With r²SCAN+rVV10, we obtain for Ga$_{3}$Ho (P6$_{3}$/mmc) a shear modulus of 57 GPa and a Young's modulus of 139 GPa.
With r²SCAN+rVV10, we obtain for GdS$_{2}$H (P2$_{1}$/c) a shear modulus of 24 GPa and a Young's modulus of 63 GPa.
Calculations on barium magnesium tantalum oxide (P$\bar{3}$m1) with r2SCAN meta-GGA yield a shear modulus of 91 GPa and a Young's modulus of 225 GPa.
Calculations on A-type gadolinium(III) oxide with r2SCAN meta-GGA yield a shear modulus of 50 GPa and a Young's modulus of 135 GPa. Experimentally, Gd2O3 (C2/m) has a shear modulus of 58.8 GPa (polycrystal, room-temperature moduli extrapolated linearly to zero porosity). Experimentally, Gd2O3 (phase not stated) has a Young's modulus of 124 GPa (ceramic, containing about 2% Tb, sintered at 1500 C).
With r²SCAN+rVV10, we obtain for Hf$_{2}$CSe MAX phase a shear modulus of 124 GPa and a Young's modulus of 300 GPa.
Calculations on InGaBi2 (I-42d) with r²SCAN+rVV10 yield a shear modulus of 20 GPa and a Young's modulus of 51 GPa.
With r²SCAN+rVV10, we obtain for Sc3InS6 (Fdd2) a shear modulus of 38 GPa and a Young's modulus of 94 GPa.
Calculations on Co$_{10}$Sr$_{12}$O$_{27}$ (P1) with r2SCAN meta-GGA yield a shear modulus of 50 GPa and a Young's modulus of 128 GPa.
With r2SCAN meta-GGA, we obtain for NiFe$_{53}$ (R32) a shear modulus of 53 GPa and a Young's modulus of 144 GPa.
Calculations on La$_{5}$GeSe$_{4}$ (I4/m) with r2SCAN meta-GGA yield a shear modulus of 38 GPa and a Young's modulus of 96 GPa.
Calculations on PrPt2In6Sn (I4/mmm) with r²SCAN+rVV10 yield a shear modulus of 38 GPa and a Young's modulus of 99 GPa.
With r²SCAN+rVV10, we obtain for Mo$_{3}$KTe$_{3}$ (P6$_{3}$/m) a shear modulus of 23 GPa and a Young's modulus of 56 GPa.
With r²SCAN+rVV10, we obtain for Zn$_{2}$HgMgSe$_{4}$ (I$\bar{4}$) a shear modulus of 21 GPa and a Young's modulus of 56 GPa.
Calculations on ZrHfN$_{2}$ (P4/mmm) with r2SCAN meta-GGA yield a shear modulus of 163 GPa and a Young's modulus of 409 GPa.
Calculations on PtAsS (P2$_{1}$3) with r2SCAN meta-GGA yield a shear modulus of 44 GPa and a Young's modulus of 119 GPa.
With r2SCAN meta-GGA, we obtain for BaZn(SeO3)2 (P21/c) a shear modulus of 18 GPa and a Young's modulus of 45 GPa.
Calculations on Pb3SnSe4 (Pm-3m) with r²SCAN+rVV10 yield a shear modulus of 31 GPa and a Young's modulus of 78 GPa.
With r²SCAN+rVV10, we obtain for Hg$_{4}$AuI$_{2}$ (I4/mmm) a shear modulus of 11 GPa and a Young's modulus of 29 GPa.
Calculations on CoGeTe (Pbca) with r2SCAN meta-GGA yield a shear modulus of 87 GPa and a Young's modulus of 207 GPa.
With r2SCAN meta-GGA, we obtain for BiCu$_{4}$P$_{10}$ (R3m) a shear modulus of 52 GPa and a Young's modulus of 131 GPa.
Calculations on OsNb$_{2}$ (P4$_{2}$/mnm) with r2SCAN meta-GGA yield a shear modulus of 94 GPa and a Young's modulus of 251 GPa.
Calculations on Al$_{3}$Pt$_{2}$La (P6/mmm) with r2SCAN meta-GGA yield a shear modulus of 59 GPa and a Young's modulus of 154 GPa.
Calculations on YLaSe$_{3}$ (Cmcm) with r2SCAN meta-GGA yield a shear modulus of 28 GPa and a Young's modulus of 74 GPa.
With r²SCAN+D4, we obtain for Ho$_{2}$SiBr$_{2}$ (R$\bar{3}$m) a shear modulus of 16 GPa and a Young's modulus of 39 GPa.
With r2SCAN meta-GGA, we obtain for D03 WTa$_{3}$ a shear modulus of 74 GPa and a Young's modulus of 200 GPa.
With r2SCAN meta-GGA, we obtain for MoTi$_{2}$C$_{3}$ (Pnma) a shear modulus of 211 GPa and a Young's modulus of 507 GPa.
Calculations on AgSbSe (Pnma) with r2SCAN meta-GGA yield a shear modulus of 11 GPa and a Young's modulus of 31 GPa.
Calculations on GaSm$_{3}$O$_{6}$ (Cmc2$_{1}$) with r2SCAN meta-GGA yield a shear modulus of 61 GPa and a Young's modulus of 161 GPa.
Calculations on RuMnBa$_{2}$O$_{6}$ (C2/m) with r2SCAN meta-GGA yield a shear modulus of 69 GPa and a Young's modulus of 173 GPa.
Calculations on SnLa$_{8}$Sr$_{2}$Si$_{5}$O$_{26}$ (P1) with r2SCAN meta-GGA yield a shear modulus of 47 GPa and a Young's modulus of 126 GPa.
Calculations on GaAu$_{15}$Ag$_{20}$ (Pmm2) with r2SCAN meta-GGA yield a shear modulus of 25 GPa and a Young's modulus of 71 GPa.
Calculations on Cu$_{2}$SiTe$_{2}$Se (Cmc2$_{1}$) with r²SCAN+rVV10 yield a shear modulus of 29 GPa and a Young's modulus of 75 GPa.